Simulation summary

We ran DFT-PBEsol on lithium niobite (LiNbO2) ((10-10) in-plane biaxial strain of -1%) (remark: without LO-TO splitting) and found that its highest optical phonon frequency at Γ is 713 cm⁻¹.
When ordered Bi2S2.5Te0.5 in C2/m is calculated with DFT-r2SCAN, the computed smallest direct gap is 0.973 eV.
We ran BLYP on AlP in P-6m2 and found that its E_form is -0.18 eV atom⁻¹. As measured, AlP (F-43m) has a formation enthalpy of -166.5 kJ/mol (single crystal, 298 K).
When Mg6GeO8 in Fm-3m is calculated with DFT-PBEsol, the average electron effective mass is 0.35 mₑ.
When InAl2P3 (indium aluminum phosphide) in P3m1 (+1% biaxial strain parallel to (0001), zero out-of-plane strain) is calculated with DFT-PBEsol, the E(ε) − E(0) is 2.496 meV atom⁻¹ and the direction-averaged in-plane stress σ_ip (positive for tension) is 1.849 GPa.
We ran DFT-r2SCAN on BaZnGe in P63/mmc (+2.4% biaxial strain in the (0001) plane, other dimensions held) and found that its frequency of the lowest Γ-point optical mode (negative values denote imaginary frequencies) is 62.14 cm⁻¹.
We ran r2SCAN+SOC on YSc3Ga2N6 (yttrium scandium gallium nitride) in P2/m and found that its V/N is 11.4 Å^3/atom.
When NiAs-type BaO in P63/mmc is calculated with vdW-DF2 (remark: without LO-TO splitting), the highest optical phonon frequency at Γ is 406 cm⁻¹. Experimentally, BaO (Fm-3m) has a highest zone-centre phonon of 146 cm⁻¹ (infrared TO mode).
We ran WC on AgGaSSe in I212121 and found that its V/N is 23.1 Å^3/atom.
When OsInO4 (osmium indium oxide) in P21/c is calculated with DFT-PBEsol, the average distance between In and its 6 nearest neighbours is 2.171 Å.
We ran DFT-r2SCAN on LiAgP2 (lithium silver phosphide) in C2/m and found that its E_form is -0.27 eV atom⁻¹.
We ran r2SCAN+rVV10 on CdNiC2O6 in R-3 ((0001) in-plane biaxial strain of +1%) and found that its largest local spin magnetic moment μ_spin is 1.715 μB, its E(ε) − E(0) is 1.531 meV atom⁻¹ and its direction-averaged in-plane stress σ_ip (positive for tension) is 2.448 GPa.
We ran DFT-r2SCAN on Y4OS3 in Cmmm and found that its E_form is -2.39 eV atom⁻¹.
When Zn3Se2Te in P3m1 is calculated with DFT-PBEsol (remark: without LO-TO splitting), the highest optical phonon frequency at Γ is 227 cm⁻¹.
When MgScTi2N (magnesium scandium titanium nitride) in P4/mmm is calculated with DFT-HSE06, the computed E_g is 0.00 eV.
We ran DFT-PBEsol on Hf2RuN3 in Immm and found that its Debye characteristic temperature from elastic data is 382.7 K.
We ran MACE-MPA-0 (machine-learned potential) on LaAlSn intermetallic in P-6m2 and found that its E_form is -0.59 eV atom⁻¹.
When ordered In0.75Al0.25As0.5Sb0.5 in P3m1 (+1% uniaxial strain parallel to [0001]) is calculated with PET-OMAD-S (machine-learned potential) (remark: without LO-TO splitting), the highest optical phonon frequency at Γ is 329 cm⁻¹.
When KAgO2 (potassium silver oxide) in C2/c (+1.5% biaxial strain parallel to (001), zero out-of-plane strain) is calculated with DFT-PBEsol, the E(ε) − E(0) is 1.470 meV atom⁻¹ and the direction-averaged in-plane stress σ_ip (positive for tension) is 0.771 GPa.
We ran DFT (LDA) on PdNiSi (palladium nickel silicide) in P4/nmm (fixed PdNiGe cell) and found that its mean density of states in a window of roughly ±0.2 eV centred on E_F is 0.146 states/eV per atom.
We ran BEEF-vdW on HfTi2GaB in P4/mmm and found that its V/N is 16.5 Å^3/atom.
We ran optB88-vdW on TaTi2Al4 intermetallic in I4/mmm and found that its mean density of states in a window of roughly ±0.2 eV centred on E_F is 0.577 states/eV per atom.
We ran LAK on Ti2Cr in Cmcm (-1% biaxial strain in the (001) plane) and found that its mean density of states in a window of roughly ±0.2 eV centred on E_F is 1.218 states/eV per atom.
When LaAu4In intermetallic in F-43m is calculated with MACE-MPA-0 (machine-learned potential), the E_form is -0.49 eV atom⁻¹.
We ran DFT-PBEsol on AuSn2In intermetallic in I4/mmm (remark: doubtful: the cell is unstable against strain in DFT) and found that its elastic constant C11 is 54.06 GPa, its elastic constant C12 is 89.68 GPa, its elastic constant C13 is 65.72 GPa, its elastic constant C33 is 72.69 GPa and its elastic constant C44 is 8.42 GPa.
When CrIr3 intermetallic in Pm-3m (+3% uniaxial strain parallel to [111]) is calculated with DFT-r2SCAN (remark: without LO-TO splitting), the highest optical phonon frequency at Γ is 203 cm⁻¹.
We ran PET-OMAD-S (machine-learned potential) on MgLuYAl in F-43m and found that its V/N is 23.4 Å^3/atom.
When Zn3SSeTe in Imm2 is calculated with DFT-r2SCAN, the V/N is 23.5 Å^3/atom.
When ZrSn2GeO8 in I-4 is calculated with DFT-PBEsol, the static dielectric constant ε_0 is 29.9.
We ran DFT-PBEsol on cubic calcium metasilicate perovskite (-1% uniaxial strain parallel to [001]) (remark: without LO-TO splitting) and found that its highest optical phonon frequency at Γ is 775 cm⁻¹.
When VAl intermetallic in Pmma is calculated with DFT-r2SCAN, the V/N is 14.1 Å^3/atom.
When CoGa2 intermetallic in P4/mmm is calculated with MACE-MPA-0 (machine-learned potential) (remark: without LO-TO splitting), the highest optical phonon frequency at Γ is 262 cm⁻¹.